First-principles data

Within PET-OMat-S (machine-learned potential), Al₂AgCo (space group #225) (remark: without LO-TO splitting) is found to have a highest zone-center phonon of 272 cm⁻¹.
Within GFN1-xTB (tight binding), GaAlP2 (space group R3m) is found to have a volume of 21.9 Å³ per atom.
α-Pd₃Nb was studied in r2SCAN meta-GGA, where its volume equals 15.3 Å³ per atom. Experimentally, Pd3Nb (I4/mmm) has a volume of 15.01 Å³/atom (diffraction).
Within WC, In2Cu (space group P-3m1) is found to have a density of states within about 0.2 eV of the Fermi level of 0.359 states/eV per atom.
Within PET-OMat-S (machine-learned potential), AgCuIn2 (space group P-3m1) is found to have a volume of 21.6 Å³ per atom.
ZnTe (pressure: 1.5 GPa) was studied in PBE0@PBE, where its theoretical smallest direct gap equals 3.069 eV. As measured, ZnTe (F-43m) at ambient pressure has a band gap of 2.3 eV (300 K).
Within MACE-MPA-0 (machine-learned potential), WTa₂N₃ (space group #174) is found to have a volume of 10.8 Å³ per atom.
Within DFT-LDA, InNi₂Sc (space group #225) is found to have a theoretical band gap of 0.00 eV.
Pt₇Sb (space group #225) was studied in GGA-PBE, where its density of states within about 0.2 eV of the Fermi level equals 1.132 states/eV per atom.
Within GW (G0W0@LDA), Zn₂BeS₂Se (space group #156) is found to have a theoretical smallest direct gap of 2.902 eV.
Within DFT-LDA, zinc-blende CdS (space group F-43m) (+1.5% biaxial strain in the (110) plane) is found to have a theoretical smallest direct gap of 0.835 eV. In the lab, unstrained CdS (sphalerite, F-43m) shows a band gap of 2.42 eV (298 K).
ZnSiN₂ (space group #160) was studied in PBE+D3(BJ), where its electron effective mass equals 0.23 electron masses.
full-Heusler HfNi2Sn (space group Fm-3m) was studied in r2SCAN+rVV10, where its volume equals 14.9 Å³ per atom. Measurements on HfNi2Sn (Fm-3m) find a volume of 15.19 Å³/atom (diffraction).
ordered Sn₀.₂₅Si₀.₂₅Ge₀.₅ (space group #115) was studied in PET-OMAD-S (machine-learned potential), where its formation energy equals 0.06 eV per atom.
KAs4O6I (space group P6/mmm) was studied in GGA-PBEsol (remark: without LO-TO splitting), where its highest zone-center phonon equals 769 cm⁻¹.
Within HSE06 hybrid DFT, FeS₂ (space group #205) (using the RuS₂ cell parameters) (remark: doubtful) is found to have a theoretical smallest direct gap of 2.168 eV.
Within PET-OMAD-S (machine-learned potential), φ-AgIn2 (space group I4/mcm) is found to have a volume of 21.7 Å³ per atom. In experiments on AgIn2 (I4/mcm), the volume is 22.17 Å³/atom (diffraction).
Within GGA-PBEsol, Nb3Sb (space group Pm-3n) (-3.6% uniaxial strain along [001]) is found to have a phonon-limited resistivity at 300 K of 59.6 μΩ cm. Experiment gives unstrained Nb3Sb (Pm-3n) a resistivity of 70 μΩ cm (single crystal, 295 K, spot-welded leads).
Within GGA-PBEsol, WTa2Pt (space group P4/mmm) is found to have a bulk modulus of 264 GPa.
RuNbSi (space group #216) was studied in rev-vdW-DF2, where its volume equals 17.2 Å³ per atom.
In2NP (space group P-4m2) was studied in GGA-PBEsol, where its bulk modulus equals 91 GPa.
Within PET-OMat-S (machine-learned potential), tetragonal TiPbO₃ (space group #99) ((001) biaxial strain, ε = -1%) (remark: doubtful: it relaxed to a cell whose proportions differ from the given one's by over 8%) is found to have a volume of 14.0 Å³ per atom. Measurements on unstrained TiPbO3 (P4mm) find a volume of 12.67 Å³/atom (158 K, diffraction).
LiPO₃ (space group #167) was studied in SevenNet-l3i5+D3(BJ) (machine-learned potential), where its volume equals 10.5 Å³ per atom. In experiments on LiPO3 (P21/c), the volume is 11.91 Å³/atom (diffraction).
Within GGA-PBEsol, W2RuAl5 (space group P4/mmm) is found to have a density of states within about 0.2 eV of the Fermi level of 0.558 states/eV per atom, a shear modulus (Hill average) of 76.51 GPa, a Young's modulus (Hill average) of 200.6 GPa, an elastic constant C11 of 239.9 GPa, an elastic constant C12 of 178.1 GPa and an elastic constant C13 of 119.1 GPa.
rock-salt InN (space group #225) was studied in MACE-MPA-0 (machine-learned potential), where its volume equals 12.9 Å³ per atom. In the lab, InN (P63mc) shows a volume of 15.39 Å³/atom (diffraction).
KI (space group Pm-3m) was studied in r2SCAN meta-GGA, where its hole mass (harmonic mean over directions) equals 0.852 m_e.
CaF2-type CoSi₂ (+2% axial strain in the [110] direction) was studied in GFN1-xTB (tight binding), where its energy relative to the unstrained cell equals 2.448 meV/atom and its uniaxial stress, positive in tension equals 2.902 GPa.
Within vdW-DF, CaPd2As2 (space group I4/mmm) is found to have a volume of 20.9 Å³ per atom.
Within r2SCAN meta-GGA, B1 ScN (+2% strain along the [001] axis, no transverse cell relaxation) is found to have an energy relative to the unstrained cell of 5.472 meV/atom and a uniaxial stress, positive in tension of 7.384 GPa.
niccolite (NiAs) ((0001) biaxial strain, ε = -1%) was studied in GGA-PBEsol, where its resistivity times mean free path, ρλ (along c) equals 7.780 10⁻¹⁶ Ω m², its energy relative to the unstrained cell equals 2.055 meV/atom and its mean in-plane stress, positive in tension equals -2.461 GPa.
Within r2SCAN meta-GGA, Mo₂Nb (space group #139) is found to have a density of states within about 0.2 eV of the Fermi level of 0.463 states/eV per atom and a mean Fermi velocity of 7.891 10⁵ m/s.
rock-salt MgSe (-1.5% axial strain in the [110] direction) was studied in PET-MAD-S 1.6 (machine-learned potential), where its energy relative to the unstrained cell equals 1.783 meV/atom and its uniaxial stress, positive in tension equals -1.829 GPa.